First-principles data

When HgIn2Te4 (Ama2) is calculated with DFT (r2SCAN), the ΔE vs. I-4 order is 13.32 meV/atom.
When ordered AlAs0.4Sb0.6 (I-4m2, no. 119) ((001) in-plane biaxial strain of +1.5%) is calculated with PBE+D3(BJ), the min. optical phonon freq. at Γ (imag. as negative) is 55.45 cm-1.
We ran RPBE+U on Zn2ZrTiO6 (C2/m, no. 12) and found that its volume is 13.2 Å³/atom.
When Cs2YAsSe (P-6m2, no. 187) (+2.4% axial strain in the [11-20] direction) is calculated with DFT-PBEsol (remark: without LO-TO splitting), the maximum zone-center phonon frequency (no LO-TO splitting) is 227 cm-1.
When ordered Hf0.5Ti0.5N (P3m1, no. 156) (+0.5% axial strain in the [1-100] direction) is calculated with MACE-MPA-0 (machine-learned potential), the volume is 10.7 Å³/atom.
When RhFe4 (R-3m, no. 166) is calculated with DFT-PBEsol (remark: doubtful), the net magnetization is 2.15 μ_B/atom. As measured, Fe0.8Rh0.2 (alloy) has a saturation moment per atom of 2.42 μB.
We ran PBE+U on Sb2Cr2O7 (Fd-3m, no. 227) and found that its net magnetization is 0.73 μ_B/atom.
We ran RPBE on Ta2VC3 (Immm, no. 71) ((100) in-plane biaxial strain of +1.5%) and found that its density of states within about 0.2 eV of the Fermi energy is 0.426 states/eV per atom.
We ran DFT-PBEsol on Pb2TeSeO6 (Pm, no. 6) (-3% axial strain in the [010] direction) and found that its E_strained − E_unstrained is 3.503 meV/atom and its axial stress under uniaxial loading (tensile positive) is -2.205 GPa.
When TaWRu3Co3 (P4mm, no. 99) (biaxially strained by +1.5% in the (001) plane, cell otherwise fixed) is calculated with optB88-vdW, the theoretical band gap Eg is 0.00 eV.
We ran optB88-vdW on CrMoN2 (P63/mmc, no. 194) and found that its volume is 9.1 Å³/atom.
We ran DFT-PBE on K2NaGaP2 (Ibam, no. 72) (-1.5% axial strain in the [010] direction) and found that its volume is 25.9 Å³/atom. Experiment gives unstrained K2NaGaP2 (Ibam) a volume of 25.56 Å³/atom (diffraction).
We ran PET-OMat-S+D3(BJ) (machine-learned potential) on K2BaMgP2O8 (P-3m1) (-0.5% biaxial strain in the (0001) plane) and found that its volume is 13.2 Å³/atom.
We ran DFT (r2SCAN) on LaTi2BiO6 (R32, no. 155) ((0001) in-plane biaxial strain of -0.8%) and found that its density of states within about 0.2 eV of the Fermi energy is 0.453 states/eV per atom.
We ran DFT (r2SCAN) on LiNi5O5F (P4/mmm, no. 123) and found that its maximum site-projected spin moment is 1.600 μB.
We ran DFT-PBE on NbMo2 (Fmmm, no. 69) and found that its density of states within about 0.2 eV of the Fermi energy is 0.538 states/eV per atom and its ⟨vF⟩ is 7.769 10⁵ m/s.